Computed values

With PET-OMat-S (machine-learned potential), we obtain for cubic CaCl2 (Fm-3m) a volume per atom of 25.6 Å³ per atom. Experiment gives CaCl2 (Pnnm) a volume of 28.09 Å³/atom (diffraction).
Calculations on cubic Rh2Y (Fd-3m) with PBEsol yield a volume per atom of 17.2 Å³ per atom. In the lab, it shows a volume of 17.56 Å³/atom (diffraction).